First-principles data

r²SCAN+rVV10 gives Co2Mn3S4Br2 in P-4m2, no. 115 a formation energy of -0.9 eV per atom.

r²SCAN predicts that Al3SiO5N in P1, no. 1 has a formation energy of -2.8 eV per atom.

r²SCANh predicts that 4M-YSeF has a calculated energy band gap of 3.2 eV.

GGA-PBE gives HfV2 in P63/mmc, no. 194 a formation energy of 0.0 eV per atom.

r²SCAN+rVV10 predicts that BiAuS2 in C2/c has an atomic volume of 25 Å³ per atom.

r²SCANh predicts that InAlP2 in Pmc21, no. 26 has a calculated direct band gap of 2.57 eV, a crystal density of 3.70 g/cm³ and a formation energy ΔE_cp relative to the most competing phases of 12 meV atom⁻¹. Measurements on Al0.5In0.5P (alloy, F-43m) find a smallest direct gap of 2.69 eV (film, 5 K).

GGA-PBE predicts that Ti2Rh6B in Fm-3m, no. 225 has a formation energy of -0.7 eV per atom.

r²SCAN+U predicts that Cu2Mn3O8 in C2/m, no. 12 has a crystal density of 5.33 g/cm³ and a formation energy ΔE_cp relative to the most competing phases of 9 meV atom⁻¹. Experiment gives it a density of 5.23 g/cm³ (monoclinic, single crystal, directly measured density, not X-ray).

r²SCAN+rVV10 predicts that Cs2KBP2 in R-3m, no. 166 has an atomic volume of 32 Å³ per atom.

GGA-PBE predicts that CsLa2F7 in C2/c, no. 15 has a magnetization M of 0.0 μB per atom.

PBEsol+DMFT at 600 K predicts that Li2FeO3 in P31 (double counting: following, kelvin: 600) has a magnetic-ion share of the DOS at whichever edge of that gap has the smaller share of 44 %.

PBE force theorem predicts that CrVBr4 in C2/c, no. 15 (transition: Néel) has a θ_CW (magnetic force theorem) of -108 K, a magnon bandwidth from the magnetic force theorem of 36 meV and a speed of spin waves within the force-theorem approach of 9.0 km s⁻¹.

r²SCAN predicts that RbBiSe2 in R-3m, no. 166 has a formation energy of -0.9 eV per atom.

HSE06 gives LaAcS3 in Pnma, no. 62 a calculated energy band gap of 1.9 eV.

r²SCAN+U+rVV10 gives Rb2AgCoCl6 in C2/m, no. 12 a formation energy of -1.4 eV per atom.

r²SCAN gives TiMoAs in P-62m a formation energy of -0.7 eV per atom.

r²SCAN predicts that MnRhP in Pnma, no. 62 has a formation energy of -0.8 eV per atom.

r²SCANh predicts that KLaAlF7 in P212121, no. 19 has an atomic volume of 14 Å³ per atom.

r²SCAN gives Hf3Ge2 in P4/mbm, no. 127 a formation energy of -0.8 eV per atom.

r²SCAN+rVV10 gives Cs2CdMn2S4 in P42/nnm, no. 134 a crystal density of 4.26 g/cm³, a formation energy ΔE_cp relative to the most competing phases of 85 meV atom⁻¹ and a cohesion energy of 3.62 eV per atom.

GGA-PBE gives Na3MnO4 in Pmn21, no. 31 a largest atom-resolved magnetic moment of 1.39 μ_B, a net magnetization of 0.00 T and a ferromagnetic stabilization energy relative to the lowest competing magnetic order of 0.0 meV per magnetic atom.

r²SCAN gives GdRh2B2C in I4/mmm a crystal density of 8.88 g/cm³, a formation energy ΔE_cp relative to the most competing phases of -9 meV atom⁻¹, a cohesion energy of 6.47 eV per atom and a DOS at E_F of 0.33 per eV per atom.

the learned potential PET-OMATPES, at its own relaxed structure and not DFT's predicts that K2CuCoO4 in I-4, no. 82 has a volume V after geometry optimisation with a machine-learned force field of 14.41 Å³ per atom, a ML-potential energy of formation for structures optimised with the same potential of -1.278 eV per atom and a MLIP energy above competing phases (MLIP-relaxed structures) of 64 meV atom⁻¹.

r²SCAN+rVV10 predicts that Rb2Y2SnSe5 in P21/m, no. 11 has an atomic volume of 33 Å³ per atom.